Computed values

compound	symmetry	system	functional	remark	result	measured
3R-MoS2	R3m, No. 160	-1% uniaxial strain along [1-100]	r2SCAN+D3(BJ)	-	calculated smallest direct gap 1.842 eV	-
trigonal Se	-	-	LDA	doubtful: it relaxed to a cell whose proportions differ from the given one's by over 8%	calculated smallest direct gap 0.228 eV	smallest direct gap = 1.95 eV (at an unstated temperature)
CaAc2O4	I4/mmm	-	N12	-	calculated smallest direct gap 2.730 eV	-
LiF	Fm-3m	-0.8% biaxial strain in the (110) plane	HSE06	-	calculated smallest direct gap 11.56 eV	unstrained LiF (Fm-3m): band gap = 13.6 eV (direct, at zone centre)
ordered Mg0.5Hg0.5Se0.25Te0.75	P-4m2, No. 115	-	HSE06	-	calculated smallest direct gap 1.253 eV	-
LiSe2	P21/c, No. 14	-	HSE06	-	calculated smallest direct gap 1.086 eV	-
Cu2ZnGeSe3Te	Cm	-	HSE06	doubtful	calculated smallest direct gap 0.698 eV	-
hexagonal-diamond Ge	P63/mmc, No. 194	-	rSCAN	doubtful: the gap is so narrow that the bands may be crossed or inverted	calculated smallest direct gap 0.075 eV	-
ordered In0.375Ga0.625Se0.625S0.375	P3m1, No. 156	+1.5% biaxial strain in the (0001) plane, other dimensions held	r2SCAN+D3(BJ)	-	calculated smallest direct gap 1.014 eV	-
GaAl2As3	C2221, No. 20	-	evGW0@r2SCAN	-	calculated smallest direct gap 1.887 eV	-
Ca2SnF8	C2/m, No. 12	-	MS-B86bl	-	calculated smallest direct gap 5.009 eV	-
SrZnO2	R-3m, No. 166	-	r²SCAN	-	calculated smallest direct gap 3.351 eV	SrZnO2 (Pnma): band gap = 3.95 eV (nanostructure, optical absorption edge)
Li3N	Pm-3m	+1.5% uniaxial strain along [001]	HSE06	-	calculated smallest direct gap 2.516 eV	-
Cd5Hg2S6Se	Imm2, No. 44	-	HSE06	-	calculated smallest direct gap 1.190 eV	-
ordered AlP0.4Sb0.6	I-4m2, No. 119	-	HISS	-	calculated smallest direct gap 1.621 eV	-
ordered In0.25Ga0.75P	Pm, No. 6	-	evGW0@r2SCAN	-	calculated smallest direct gap 2.067 eV	-
K2CaGeO4	I-4	-	HSE06	-	calculated smallest direct gap 5.124 eV	-
Ba2CaV2O8	R-3m	-	r²SCAN	-	calculated smallest direct gap 4.336 eV	-
ordered GaP0.2As0.6Sb0.2	R3m, No. 160	+0.75% uniaxial strain along [11-20]	HSE06	-	calculated smallest direct gap 0.372 eV	-
CdHgSTe	Cm	+3.6% shear strain between [010] and [001]	HSE12	-	calculated smallest direct gap 0.904 eV; strain-induced change in total energy 2.246 meV/atom; shear stress τ 0.666 GPa	-
BaMoO4	Cmcm, No. 63	-	PBEsol	-	calculated smallest direct gap 4.028 eV	BaMoO4 (I41/a): band gap = 4.43 eV (Urbach fit of absorption edge)
Ge3Si6C	Cm	+1.5% uniaxial strain along [001]	BEEF-vdW	-	calculated smallest direct gap 0.519 eV	-
InAlSb2	R3m	-	HSE06	-	calculated smallest direct gap 1.066 eV	-
Ca3SnF2	Cmcm, No. 63	+1.6% biaxial strain in the (001) plane, other dimensions held	r²SCAN	-	calculated smallest direct gap 1.288 eV	-